Relaxed structures from a DFT study of interstitial Pd in CaF2 (Fm-3m)

They can include metastable forms and reference structures, such as a clean host or a free molecule. Learned potentials proposed many of the starting structures, and made any amorphous part.

A periodic cell (Ca20F40Pd, charge +2, net moment 2 μB), relaxed in HSE06:
61
Lattice="-2.7192 5.4383 8.1575 8.1575 5.4383 2.7192 -8.1575 5.4383 -2.7192" pbc="T T T"
F -6.763 6.784 -1.351
F -4.056 4.108 -1.299
F -4.049 6.812 -1.342
Ca -2.702 2.722 -0.003
Ca -0.007 5.428 0.012
Ca -5.407 5.457 0.007
Ca -2.702 8.16 -0.003
F 1.374 6.795 1.301
F -4.085 9.534 1.341
F -1.357 9.508 1.337
F 1.358 9.536 1.346
F -4.059 4.101 1.358
F -1.353 4.083 1.371
F 1.378 4.087 1.412
F -4.101 6.816 1.377
F -1.369 6.782 1.354
F -6.937 6.863 1.433
Ca -0.02 2.667 2.494
Ca -2.719 5.442 2.7
Ca 2.759 5.453 2.701
Ca -0.018 8.131 2.667
Pd -8.141 8.16 2.716
Ca -2.716 10.865 2.676
Ca -5.198 8.215 2.78
F 1.389 6.803 4.037
F 6.808 6.773 4.013
F -9.345 9.456 3.999
F 1.374 9.513 4.031
F -1.402 12.138 4
F -4.121 12.22 4.038
F -1.279 3.892 4.134
F -1.351 6.722 4.088
F -4.067 6.789 4.097
F 4.095 6.808 4.051
F -1.359 9.405 4.059
F -4.004 9.539 4.113
F 1.305 4.019 4.246
F -6.723 9.621 4.151
Ca 2.76 8.186 5.391
Ca -0.043 10.635 5.377
Ca -2.927 13.543 5.372
Ca 0.076 5.685 5.494
Ca -2.726 8.133 5.479
Ca -5.409 10.894 5.476
F -1.272 12.301 6.624
F 1.313 12.428 6.737
F -4.065 6.78 6.794
F -1.341 6.806 6.84
F 1.391 6.915 6.812
F -4.062 9.512 6.819
F -1.356 9.516 6.834
F 4.1 9.531 6.774
F 1.384 9.598 6.782
F -4.039 12.225 6.81
Ca -2.717 16.301 8.145
Ca 0.051 8.188 8.204
Ca 2.752 10.877 8.171
Ca 0.053 13.653 8.377
F 1.402 9.537 9.517
F 4.134 9.504 9.494
F 1.386 12.237 9.5

A periodic cell (Ca20F40Pd, charge +1, net moment 1 μB), relaxed in HSE06:
61
Lattice="-2.7192 5.4383 8.1575 8.1575 5.4383 2.7192 -8.1575 5.4383 -2.7192" pbc="T T T"
F -6.79 6.791 -1.39
Ca -2.719 2.718 -0.003
Ca -5.42 5.428 -0.012
Ca -0.017 5.439 -0.004
Ca -2.719 8.157 -0.003
F -4.073 4.073 1.34
F -1.357 4.079 1.337
F 1.376 4.09 1.307
F -6.722 6.772 1.323
F -4.037 6.785 1.344
F -1.354 6.8 1.348
F 4.073 4.074 1.365
F 1.343 6.785 1.406
F 4.077 6.796 1.376
F -4.045 9.517 1.366
F -1.36 9.528 1.36
F 1.352 9.522 1.384
Ca 0.045 2.748 2.552
Ca -2.715 5.44 2.698
Ca 2.737 5.437 2.717
Ca 8.139 5.447 2.726
Ca -5.276 8.126 2.688
Pd -8.157 8.157 2.716
Ca -0.023 8.171 2.704
Ca -2.716 10.883 2.71
F 1.397 4.101 4.008
F -6.89 9.426 3.989
F -1.368 4.155 4.056
F -4.066 6.79 4.084
F 1.358 6.823 4.077
F 4.089 6.789 4.076
F 6.799 6.805 4.108
F -1.381 6.863 4.064
F -9.593 9.543 4.109
F -4.108 9.523 4.076
F 1.364 9.493 4.08
F -1.381 9.557 4.078
F -4.049 12.229 4.075
F -1.267 12.325 4.163
Ca -0.03 5.61 5.404
Ca 2.748 8.144 5.415
Ca -5.442 10.869 5.442
Ca -2.748 8.169 5.456
Ca 0.03 10.702 5.467
Ca -2.882 13.626 5.464
F -4.085 6.802 6.811
F -1.364 6.821 6.79
F 1.381 6.756 6.793
F 1.382 9.45 6.807
F -6.798 9.508 6.764
F -4.089 9.524 6.794
F -1.358 9.491 6.793
F 4.066 9.523 6.787
F -6.797 12.224 6.792
F -4.113 12.235 6.786
F 1.367 12.157 6.814
F -1.397 12.214 6.863
Ca 0.023 8.142 8.167
Ca 2.715 10.872 8.172
Ca -0.045 13.566 8.319
F 4.037 9.529 9.527

A periodic cell (Ca20F40Pd), relaxed in HSE06:
61
Lattice="-2.7192 5.4383 8.1575 8.1575 5.4383 2.7192 -8.1575 5.4383 -2.7192" pbc="T T T"
F -6.798 6.796 -1.388
F -4.082 6.797 -1.361
F -4.071 4.075 -1.342
Ca -2.72 2.718 -0.005
Ca -5.422 5.425 -0.013
Ca -0.016 5.423 0.008
Ca -2.719 8.156 -0.003
F -1.368 4.073 1.334
F 1.359 4.08 1.331
F -6.732 6.732 1.291
F -4.056 6.801 1.349
F -4.056 9.513 1.348
F -4.077 4.078 1.36
F 4.075 4.077 1.359
F -1.357 6.796 1.355
F 1.359 6.796 1.383
F 4.086 6.8 1.378
F -1.356 9.516 1.355
F 1.361 9.518 1.384
Ca 0.002 2.718 2.641
Ca -2.73 5.451 2.701
Ca 2.735 5.451 2.704
Ca 8.142 5.452 2.728
Pd -8.164 8.157 2.717
Ca -5.364 8.155 2.719
Ca -0.004 8.156 2.717
Ca -2.73 10.863 2.701
F -1.425 4.144 4.009
F 1.427 4.141 4.01
F -1.426 12.172 4.008
F -4.05 6.795 4.076
F -1.356 6.818 4.07
F 1.367 6.817 4.079
F 4.08 6.798 4.079
F 6.789 6.802 4.052
F -4.053 9.518 4.076
F -1.357 9.497 4.07
F 1.366 9.494 4.079
F -9.585 9.578 4.146
F -6.732 9.585 4.139
F -4.105 12.233 4.076
Ca 0.002 5.52 5.435
Ca -2.718 8.156 5.439
Ca 2.718 8.158 5.433
Ca 0.001 10.793 5.435
Ca -2.797 13.595 5.433
Ca -5.427 10.89 5.452
F -4.08 6.797 6.791
F -1.365 6.815 6.792
F 1.357 6.82 6.801
F -4.08 9.516 6.791
F -1.365 9.493 6.792
F 1.356 9.498 6.801
F 4.053 9.518 6.797
F -4.099 12.24 6.803
F -1.421 12.166 6.864
F 1.432 12.175 6.858
Ca 0.003 8.157 8.154
Ca 2.729 10.863 8.17
Ca -0.002 13.594 8.23
F 4.055 9.513 9.522

A periodic cell (Ca20F40Pd, charge -1, net moment 1 μB), relaxed in HSE06:
61
Lattice="-2.7192 5.4383 8.1575 8.1575 5.4383 2.7192 -8.1575 5.4383 -2.7192" pbc="T T T"
F -6.783 6.879 -1.363
F -4.135 6.69 -1.308
Ca -2.703 2.768 -0.069
Ca -2.7 8.174 -0.091
Ca -5.432 5.461 0.015
F -4.052 4.135 1.292
F -1.339 4.118 1.296
F -6.787 6.911 1.307
F -4.051 6.889 1.293
F 1.4 6.906 1.346
F 1.391 9.596 1.33
F 1.325 4.165 1.37
F -1.308 6.864 1.35
F -4.066 9.633 1.365
F -1.337 9.566 1.373
F 3.875 4.077 1.553
Ca -2.647 5.478 2.607
Ca -5.48 8.341 2.598
Ca -0.006 2.796 2.678
Ca 2.689 5.566 2.744
Ca 0.025 8.256 2.706
Ca -2.689 10.937 2.683
F -1.346 4.157 4.028
F 1.321 4.206 4.028
F 4.088 6.892 4.043
F -9.516 9.609 4.047
F -6.797 9.589 4.025
F 1.377 9.604 4.049
F -3.986 12.253 3.984
F -1.281 6.922 4.057
F 1.378 6.908 4.056
F 6.809 6.853 4.097
F -4.038 9.656 4.07
F -1.3 9.654 4.089
F -1.346 12.353 4.068
Pd -4.23 6.86 4.399
Ca -0.047 5.509 5.397
Ca -5.401 11.04 5.409
Ca 0.013 11.035 5.399
Ca -2.828 13.69 5.422
Ca 2.733 8.216 5.508
Ca -2.541 8.406 5.557
F 1.32 6.755 6.682
F -6.767 9.51 6.745
F 1.229 9.592 6.66
F 4.168 9.595 6.656
F -1.287 6.912 6.814
F -4.036 9.655 6.79
F 1.3 12.309 6.752
F -1.36 12.356 6.77
F -3.944 6.977 6.91
F -1.281 9.674 6.875
F -3.974 12.251 6.869
Ca 0.046 13.666 8.106
Ca -2.675 5.544 8.163
Ca 0.135 8.139 8.168
F 2.668 8.239 8.194
Ca -2.659 10.963 8.173
Ca 2.524 10.508 8.252
F 1.396 12.191 9.484
F 4.134 9.678 9.636

A periodic cell (Ca20F40Pd, charge -2), relaxed in HSE06 with forces of up to 0.12 eV/Å left:
61
Lattice="-2.7192 5.4383 8.1575 8.1575 5.4383 2.7192 -8.1575 5.4383 -2.7192" pbc="T T T"
F -4.163 6.68 -1.371
F -6.784 6.893 -1.36
Ca -2.708 2.786 -0.06
Ca -2.716 8.202 -0.113
Ca 0.048 0.114 0.019
Ca -5.437 5.475 0.007
Ca 0.036 5.529 0.023
F -4.049 6.891 1.184
F -4.072 4.139 1.253
F -1.342 4.108 1.302
F -6.797 6.901 1.315
F -1.314 6.87 1.343
F 1.403 6.9 1.346
F 1.391 9.598 1.33
F 1.307 4.172 1.381
F -4.057 9.624 1.356
F -1.331 9.562 1.37
F 3.853 4.083 1.529
Ca -2.668 5.487 2.629
Ca -5.449 8.3 2.643
Ca -0.005 2.796 2.699
Ca 2.703 5.552 2.743
Ca 0.026 8.249 2.699
Ca -2.698 10.927 2.701
F -1.313 4.147 4.04
F 1.346 4.2 4.036
F -1.142 6.911 4.049
F 1.44 6.91 4.035
F 4.112 6.88 4.044
F -6.815 9.574 4.029
F 1.363 9.607 4.022
F -3.988 12.253 3.997
F -9.528 9.604 4.058
F -1.317 9.641 4.091
F -4.065 9.743 4.059
F -1.356 12.352 4.107
F 6.813 6.833 4.199
Pd -4.152 6.819 4.374
Ca -0.032 5.492 5.395
Ca -5.403 11.038 5.394
Ca -0.021 11.023 5.394
Ca -2.844 13.704 5.427
Ca 2.746 8.197 5.475
Ca -2.575 8.38 5.571
F 4.23 9.428 6.566
F 1.217 9.555 6.611
F 1.35 6.747 6.657
F -6.78 9.508 6.739
F -1.226 6.893 6.814
F -4.058 9.718 6.788
F 1.143 12.28 6.767
F -1.439 12.353 6.786
F -1.292 9.674 6.892
F -4.01 12.28 6.881
F -3.789 7.141 7.147
Ca 0.139 8.144 8.148
Ca 0.032 13.659 8.109
F 2.658 8.263 8.196
Ca 2.493 10.535 8.184
F 1.409 12.195 9.508
F 4.102 9.736 9.633

A periodic cell (Ca20F40Pd, charge +3, net moment 1 μB), relaxed in HSE06 with forces of up to 0.16 eV/Å left:
61
Lattice="-2.7192 5.4383 8.1575 8.1575 5.4383 2.7192 -8.1575 5.4383 -2.7192" pbc="T T T"
F -6.707 6.762 -1.442
Ca -2.704 2.721 -0.004
Ca -5.347 5.403 -0.038
Ca -2.701 8.161 -0.002
Ca -0.027 5.399 0.074
F -4.039 4.045 1.33
F -6.676 6.625 1.301
F -3.974 6.739 1.329
F 1.339 6.793 1.304
F -4.177 9.49 1.316
F -1.326 4.032 1.416
F 1.414 4.088 1.41
F -1.346 6.759 1.366
F -1.407 9.488 1.36
F 1.302 9.558 1.436
F -6.963 9.138 1.487
Ca 0.099 2.619 2.42
Ca 2.781 5.486 2.64
Ca -2.805 10.793 2.642
Ca -2.694 5.421 2.699
Ca -5.158 8.008 2.67
Ca -0.05 8.126 2.692
Pd -8.143 8.162 2.719
Ca 8.099 5.476 2.75
F -7.108 9.321 3.919
F 1.346 6.612 4.045
F 4.09 6.765 4.03
F 1.41 9.312 4.047
F -4.052 6.77 4.119
F -1.415 6.866 4.078
F -4.21 9.518 4.075
F -1.411 9.604 4.058
F -9.605 9.696 4.133
F -3.913 12.241 4.077
F 6.762 6.751 4.162
F -1.015 12.437 4.233
F -1.292 4.07 4.263
Ca 2.793 8.085 5.397
Ca 0.155 10.56 5.358
Ca -0.123 5.759 5.514
Ca -2.761 8.233 5.471
Ca -5.32 10.963 5.508
Ca -2.964 13.751 5.484
F 1.325 12.249 6.607
F -6.729 9.569 6.708
F -1.162 12.619 6.664
F 1.444 6.716 6.813
F -4.085 6.837 6.823
F -1.378 7.008 6.824
F 1.449 9.454 6.793
F 4.085 9.549 6.751
F -4.056 9.555 6.842
F -1.315 9.706 6.826
F -6.717 12.271 6.792
F -3.95 12.268 6.835
Ca 0.083 8.193 8.177
Ca 2.728 10.901 8.173
Ca -0.066 13.701 8.45
F 1.378 9.56 9.504
F 4.006 9.581 9.541
F 1.358 12.287 9.453

A periodic cell (Ca20F40Pd, charge +4), relaxed in DD-RSH-CAM:
61
Lattice="-2.7192 5.4383 8.1575 8.1575 5.4383 2.7192 -8.1575 5.4383 -2.7192" pbc="T T T"
F -6.657 6.748 -1.531
Ca -5.321 5.425 -0.087
Ca -2.703 2.723 -0.003
Ca -2.703 8.161 -0.002
Ca -0.039 5.36 0.119
Ca -0.084 10.896 0.08
F -6.734 6.499 1.183
F -4.048 4.063 1.302
F -3.994 6.757 1.304
F 1.322 6.808 1.288
F -4.18 9.515 1.291
F 1.43 4.074 1.425
F -1.378 6.732 1.363
F -1.435 9.463 1.369
F -1.316 3.999 1.519
F -6.953 8.916 1.499
F 1.252 9.572 1.525
Ca 0.171 2.53 2.356
Ca -2.748 5.441 2.647
Ca 2.791 5.522 2.594
Ca -5.095 8.051 2.63
Ca -2.821 10.784 2.623
Ca -0.091 8.061 2.694
Pd -8.141 8.16 2.716
F -7.207 9.318 3.84
F 1.32 6.485 4.047
F 4.093 6.778 3.996
F -1.447 9.536 4.043
F -4.153 6.775 4.108
F -1.474 6.764 4.088
F 1.384 9.143 4.073
F -4.234 9.525 4.068
F -3.89 12.235 4.085
F 6.765 6.729 4.186
F -9.551 9.818 4.247
F -0.918 12.438 4.311
F -1.123 3.926 4.578
Ca 0.162 10.457 5.264
Ca 2.84 8.086 5.4
Ca -2.806 8.235 5.472
Ca -5.303 10.975 5.529
Ca -3.028 13.71 5.524
Ca -0.129 5.861 5.607
F 1.157 12.393 6.292
F -6.732 9.591 6.684
F -1.17 12.84 6.652
F 1.48 6.783 6.828
F -1.352 7.174 6.799
F 4.186 9.546 6.763
F 1.507 9.556 6.783
F -1.287 9.832 6.823
F -6.688 12.296 6.782
F -4.077 6.819 6.85
F -4.06 9.543 6.875
F -3.944 12.244 6.862
Ca 0.124 8.259 8.177
Ca 2.781 10.879 8.224
Ca -0.138 13.79 8.514
F 1.348 12.322 9.352
F 1.41 9.588 9.508
F 4.026 9.564 9.567

A periodic cell (Ca20F40Pd, charge +3, net moment 3 μB), relaxed in DD-RSH-CAM with forces of up to 0.15 eV/Å left:
61
Lattice="-2.7192 5.4383 8.1575 8.1575 5.4383 2.7192 -8.1575 5.4383 -2.7192" pbc="T T T"
F -6.751 6.787 -1.336
Ca -2.703 2.722 -0.003
Ca -5.382 5.425 -0.029
Ca -0.023 5.425 0.023
Ca -2.703 8.16 -0.003
F -4.055 4.085 1.327
F -1.373 6.797 1.349
F 1.346 6.787 1.331
F -1.373 9.523 1.349
F 1.346 9.533 1.33
F -1.349 4.091 1.385
F 1.406 4.095 1.383
F -4.09 6.79 1.351
F -4.09 9.53 1.351
F -6.916 6.932 1.496
Ca 0.031 2.721 2.46
Ca -2.729 5.457 2.676
Ca 2.776 5.457 2.69
Ca 8.134 5.457 2.743
Pd -8.14 8.16 2.716
Ca -5.166 8.16 2.73
Ca -0.042 8.16 2.677
Ca -2.729 10.863 2.677
F -9.366 9.388 3.936
F -6.922 9.388 3.942
F 1.38 6.799 4.03
F 4.103 6.797 4.046
F 1.381 9.521 4.03
F -4.036 12.225 4.045
F -4.088 6.787 4.106
F -1.389 6.799 4.071
F 6.808 6.79 4.104
F -4.089 9.533 4.106
F -1.389 9.521 4.071
F -1.203 3.95 4.21
F 1.242 3.95 4.216
F -1.203 12.37 4.21
Ca 0.017 5.74 5.435
Ca 2.774 8.16 5.377
Ca 0.017 10.58 5.435
Ca -2.96 13.598 5.421
Ca -2.742 8.16 5.494
Ca -5.395 10.895 5.475
F -1.209 12.371 6.655
F 1.236 12.37 6.661
F -4.069 6.797 6.825
F -1.347 6.799 6.84
F 1.421 6.799 6.8
F -6.776 9.529 6.767
F -4.07 9.523 6.825
F -1.347 9.521 6.84
F 1.421 9.521 6.8
F 4.121 9.533 6.764
F -6.751 12.235 6.802
F -4.034 12.229 6.801
Ca 0.075 8.16 8.194
Ca 2.762 10.863 8.194
Ca 0.003 13.598 8.411
F 1.406 9.523 9.521
F 4.123 9.53 9.52
F 1.382 12.229 9.486

A periodic cell (Ca20F40Pd, charge +2, net moment 2 μB), relaxed in DD-RSH-CAM:
61
Lattice="-2.7192 5.4383 8.1575 8.1575 5.4383 2.7192 -8.1575 5.4383 -2.7192" pbc="T T T"
F -6.763 6.783 -1.351
F -4.055 4.109 -1.295
F -4.05 6.813 -1.342
Ca -2.703 2.722 -0.003
Ca -0.013 5.423 0.014
Ca -5.406 5.454 0.005
Ca -2.703 8.16 -0.003
F 1.374 6.795 1.295
F -4.084 9.535 1.339
F -1.355 9.506 1.336
F 1.357 9.537 1.345
F -4.06 4.103 1.36
F -1.356 4.082 1.369
F 1.378 4.087 1.418
F -4.106 6.816 1.377
F -1.37 6.781 1.354
F -6.968 6.869 1.438
Ca -0.026 2.663 2.485
Ca -2.723 5.442 2.696
Ca 2.765 5.458 2.7
Ca -0.015 8.129 2.666
Pd -8.141 8.16 2.716
Ca -2.717 10.863 2.674
Ca -5.187 8.22 2.783
F 1.392 6.803 4.037
F 6.807 6.773 4.009
F -9.314 9.45 3.995
F 1.376 9.513 4.032
F -1.401 12.133 4.001
F -4.125 12.219 4.038
F -1.278 3.852 4.137
F -1.347 6.711 4.085
F -4.065 6.788 4.097
F 4.095 6.81 4.052
F -1.355 9.395 4.058
F -4 9.539 4.114
F -6.724 9.625 4.15
F 1.3 4.012 4.278
Ca 2.759 8.188 5.393
Ca -0.048 10.628 5.371
Ca -2.937 13.538 5.369
Ca 0.082 5.692 5.499
Ca -2.726 8.132 5.478
Ca -5.408 10.895 5.478
F -1.267 12.307 6.593
F 1.311 12.468 6.734
F -4.064 6.779 6.792
F -1.343 6.807 6.839
F 1.388 6.925 6.813
F -4.062 9.51 6.819
F -1.359 9.517 6.834
F 4.098 9.531 6.774
F 1.38 9.609 6.785
F -4.04 12.223 6.813
Ca -2.718 16.304 8.147
Ca 0.048 8.191 8.205
Ca 2.756 10.878 8.174
Ca 0.059 13.657 8.386
F 1.403 9.539 9.517
F 4.139 9.504 9.494
F 1.388 12.238 9.502

A periodic cell (Ca20F40Pd, charge +1, net moment 1 μB), relaxed in DD-RSH-CAM:
61
Lattice="-2.7192 5.4383 8.1575 8.1575 5.4383 2.7192 -8.1575 5.4383 -2.7192" pbc="T T T"
F -6.794 6.793 -1.392
Ca -2.719 2.718 -0.002
Ca -5.423 5.434 -0.006
Ca -2.719 8.157 -0.003
F -4.072 4.074 1.342
F -1.352 4.078 1.335
F 1.372 4.087 1.307
F -6.723 6.781 1.33
F -1.352 6.799 1.348
F 4.072 4.075 1.365
F -4.034 6.788 1.35
F 1.348 6.788 1.406
F 4.072 6.797 1.378
F -4.044 9.514 1.368
F -1.359 9.528 1.358
F 1.355 9.52 1.386
Ca 0.043 2.745 2.548
Ca -2.71 5.437 2.701
Ca 2.733 5.433 2.72
Ca 8.142 5.441 2.72
Ca -5.272 8.129 2.69
Pd -8.157 8.157 2.716
Ca -0.022 8.17 2.701
Ca -2.713 10.885 2.709
F 1.391 4.093 4.008
F -6.895 9.421 3.984
F -1.36 4.153 4.064
F -4.065 6.792 4.081
F 1.355 6.823 4.081
F 4.088 6.788 4.077
F 6.802 6.805 4.102
F -1.376 6.862 4.067
F -9.592 9.533 4.102
F -4.105 9.521 4.076
F 1.361 9.493 4.083
F -1.379 9.553 4.078
F -4.052 12.23 4.076
F -1.262 12.33 4.168
Ca -0.027 5.612 5.407
Ca 2.749 8.146 5.413
Ca -5.445 10.867 5.443
Ca -2.748 8.168 5.457
Ca 0.027 10.7 5.464
Ca -2.886 13.623 5.462
F -4.085 6.801 6.81
F -1.36 6.821 6.788
F 1.379 6.76 6.793
F -6.802 9.508 6.77
F -4.088 9.524 6.794
F -1.355 9.491 6.79
F 1.376 9.45 6.803
F 4.065 9.521 6.79
F -6.799 12.225 6.794
F -4.114 12.238 6.783
F 1.359 12.159 6.807
F -1.391 12.222 6.862
Ca -2.733 10.881 8.15
Ca 0.023 8.143 8.169
Ca 2.71 10.876 8.169
Ca -0.042 13.569 8.323
F 4.034 9.526 9.521

A periodic cell (Ca20F40Pd), relaxed in DD-RSH-CAM with forces of up to 0.11 eV/Å left:
61
Lattice="-2.7192 5.4383 8.1575 8.1575 5.4383 2.7192 -8.1575 5.4383 -2.7192" pbc="T T T"
F -6.802 6.799 -1.389
F -4.082 6.796 -1.36
F -4.075 4.07 -1.338
Ca -2.718 2.718 -0.001
Ca -5.425 5.426 -0.011
Ca -0.013 5.426 0.006
Ca -2.72 8.158 -0.002
F -1.362 4.072 1.332
F 1.355 4.077 1.329
F -6.729 6.731 1.289
F -4.076 4.08 1.361
F 4.074 4.079 1.358
F -4.055 6.804 1.353
F -1.355 6.797 1.354
F 1.365 6.798 1.385
F 4.081 6.803 1.381
F -4.054 9.509 1.354
F -1.355 9.517 1.355
F 1.364 9.516 1.386
Ca 0.002 2.719 2.642
Ca -2.726 5.45 2.702
Ca 2.733 5.447 2.711
Ca 8.143 5.447 2.724
Pd -8.161 8.157 2.717
Ca -5.365 8.158 2.72
Ca -0.002 8.157 2.712
Ca -2.729 10.864 2.702
F -1.427 4.145 4.006
F 1.429 4.141 4.007
F -1.429 12.17 4.005
F -4.05 6.797 4.07
F -1.349 6.821 4.075
F 1.36 6.819 4.085
F 4.082 6.796 4.08
F 6.796 6.803 4.051
F -4.052 9.515 4.071
F -1.35 9.495 4.075
F 1.36 9.494 4.087
F -9.588 9.58 4.145
F -6.731 9.583 4.143
F -4.106 12.237 4.081
Ca 0.002 5.513 5.436
Ca -2.724 8.156 5.437
Ca 2.724 8.155 5.431
Ca -0.001 10.8 5.436
Ca -5.431 10.885 5.447
Ca -2.794 13.596 5.432
F -4.081 6.797 6.791
F -1.361 6.818 6.786
F 1.351 6.822 6.796
F -4.081 9.517 6.791
F -1.361 9.491 6.786
F 1.351 9.496 6.796
F 4.051 9.515 6.799
F -4.103 12.242 6.797
F -1.426 12.166 6.864
F 1.431 12.173 6.864
Ca 0.003 8.156 8.159
Ca 2.729 10.866 8.169
Ca -0.005 13.597 8.229
F 4.053 9.509 9.516

A periodic cell (Ca20F40Pd, charge -1, net moment 1 μB), relaxed in DD-RSH-CAM:
61
Lattice="-2.7192 5.4383 8.1575 8.1575 5.4383 2.7192 -8.1575 5.4383 -2.7192" pbc="T T T"
F -6.784 6.879 -1.369
F -4.138 6.68 -1.325
Ca -2.696 2.769 -0.062
Ca -2.703 8.161 -0.095
Ca -5.428 5.463 0.007
F -4.052 4.14 1.29
F -1.346 4.122 1.303
F -6.791 6.916 1.297
F -4.052 6.888 1.273
F 1.402 6.906 1.344
F 1.39 9.595 1.334
F 1.32 4.168 1.366
F -1.315 6.856 1.357
F -4.073 9.633 1.366
F -1.34 9.564 1.381
F 3.877 4.067 1.55
Ca -2.658 5.469 2.614
Ca -5.498 8.354 2.571
Ca -0.01 2.8 2.674
Ca 2.697 5.563 2.734
Ca 0.024 8.253 2.708
Ca -2.693 10.939 2.688
F -1.342 4.164 4.027
F 1.32 4.213 4.02
F 1.395 6.911 4.049
F 4.093 6.892 4.037
F -9.517 9.615 4.043
F -6.796 9.591 4.012
F 1.38 9.608 4.045
F -3.987 12.258 3.987
F 6.813 6.849 4.113
F -1.259 6.925 4.066
F -4.04 9.67 4.073
F -1.302 9.653 4.098
F -1.343 12.351 4.073
Pd -4.293 6.906 4.446
Ca -0.039 5.514 5.397
Ca -5.397 11.046 5.404
Ca 0.013 11.034 5.401
Ca -2.828 13.679 5.423
Ca 2.738 8.209 5.507
Ca -2.523 8.408 5.569
F 1.329 6.759 6.678
F -6.764 9.494 6.742
F 1.236 9.593 6.662
F 4.175 9.566 6.657
F 1.265 12.335 6.729
F -1.274 6.919 6.815
F -4.025 9.655 6.785
F -1.378 12.357 6.774
F -3.912 6.999 6.945
F -1.279 9.679 6.875
F -3.984 12.251 6.87
Ca 0.041 13.668 8.099
Ca -2.674 5.543 8.166
Ca 0.144 8.13 8.168
F 2.662 8.237 8.202
Ca -2.666 10.964 8.174
Ca 2.531 10.46 8.254
F 1.41 12.173 9.475
F 4.133 9.67 9.641

A periodic cell (Ca20F40Pd, charge -2), relaxed in DD-RSH-CAM with forces of up to 0.20 eV/Å left:
61
Lattice="-2.7192 5.4383 8.1575 8.1575 5.4383 2.7192 -8.1575 5.4383 -2.7192" pbc="T T T"
F -4.165 6.676 -1.389
F -6.782 6.894 -1.362
Ca -2.701 2.792 -0.059
Ca -2.716 8.196 -0.114
Ca 0.049 0.116 0.017
Ca -5.433 5.481 0.005
Ca 0.028 5.531 0.014
F -4.072 4.139 1.243
F -4.053 6.894 1.167
F -1.345 4.107 1.3
F -6.805 6.906 1.311
F -1.314 6.861 1.347
F 1.401 6.903 1.347
F 1.388 9.603 1.33
F 1.301 4.183 1.384
F -4.06 9.625 1.351
F -1.329 9.561 1.375
F 3.852 4.075 1.523
Ca -2.673 5.468 2.626
Ca -5.461 8.308 2.635
Ca -0.009 2.798 2.692
Ca 2.705 5.546 2.742
Ca 0.022 8.249 2.702
Ca -2.701 10.925 2.707
F -1.3 4.151 4.037
F 1.347 4.202 4.035
F -1.126 6.908 4.05
F 1.456 6.915 4.03
F 4.119 6.883 4.046
F -6.826 9.576 4.023
F 1.358 9.612 4.016
F -4.077 9.744 4.05
F -3.992 12.249 4.005
F -9.534 9.602 4.059
F -1.324 9.639 4.1
F -1.355 12.35 4.115
F 6.818 6.818 4.212
Pd -4.18 6.814 4.393
Ca -0.029 5.496 5.399
Ca -5.4 11.038 5.394
Ca -0.021 11.012 5.396
Ca -2.845 13.697 5.425
Ca 2.749 8.197 5.476
Ca -2.568 8.377 5.592
F 4.256 9.406 6.55
F 1.219 9.552 6.613
F 1.366 6.748 6.654
F -6.786 9.499 6.74
F -1.211 6.892 6.81
F -4.054 9.73 6.777
F 1.114 12.287 6.765
F -1.454 12.358 6.788
F -1.285 9.679 6.897
F -4.021 12.289 6.879
F -3.739 7.191 7.186
Ca 0.147 8.132 8.138
Ca 0.027 13.663 8.109
F 2.655 8.274 8.197
Ca 2.494 10.523 8.182
F 1.412 12.179 9.519
F 4.089 9.737 9.642

A periodic cell (Ca20F40Pd, charge +3, net moment 1 μB), relaxed in DD-RSH-CAM:
61
Lattice="-2.7192 5.4383 8.1575 8.1575 5.4383 2.7192 -8.1575 5.4383 -2.7192" pbc="T T T"
F -6.713 6.766 -1.45
Ca -2.703 2.722 -0.003
Ca -5.343 5.413 -0.037
Ca -2.703 8.16 -0.003
Ca -0.032 5.401 0.074
F -4.038 4.045 1.325
F -6.658 6.59 1.302
F -3.957 6.735 1.334
F 1.343 6.794 1.308
F -4.168 9.482 1.32
F -1.318 4.026 1.417
F 1.409 4.087 1.405
F -1.344 6.752 1.37
F -1.412 9.485 1.357
F 1.308 9.554 1.444
F -6.97 9.052 1.496
Ca 0.102 2.613 2.413
Ca 2.784 5.481 2.639
Ca -2.804 10.794 2.638
Ca -2.687 5.408 2.704
Ca -5.157 7.992 2.658
Ca -0.057 8.12 2.688
Pd -8.141 8.16 2.717
Ca 8.096 5.468 2.751
F -7.18 9.314 3.902
F 4.089 6.761 4.028
F 1.34 6.589 4.05
F -4.056 6.771 4.111
F -1.418 6.864 4.08
F 1.404 9.278 4.05
F -4.214 9.514 4.066
F -1.411 9.596 4.058
F -9.624 9.73 4.13
F -3.911 12.245 4.085
F 6.77 6.747 4.155
F -0.944 12.445 4.25
F -1.271 4.052 4.312
Ca 0.173 10.549 5.342
Ca 2.802 8.087 5.398
Ca -0.14 5.771 5.529
Ca -2.769 8.233 5.473
Ca -5.32 10.965 5.514
Ca -2.968 13.766 5.494
F 1.304 12.268 6.559
F -6.737 9.572 6.716
F -1.155 12.706 6.655
F 1.444 6.724 6.813
F -4.086 6.836 6.827
F -1.372 7.042 6.82
F 1.451 9.456 6.791
F 4.089 9.549 6.76
F -4.056 9.559 6.843
F -1.307 9.731 6.82
F -6.713 12.273 6.794
F -3.956 12.277 6.831
Ca 0.09 8.2 8.183
Ca 2.72 10.912 8.166
Ca -0.069 13.707 8.457
F 1.376 9.568 9.501
F 3.99 9.585 9.537
F 1.351 12.294 9.454
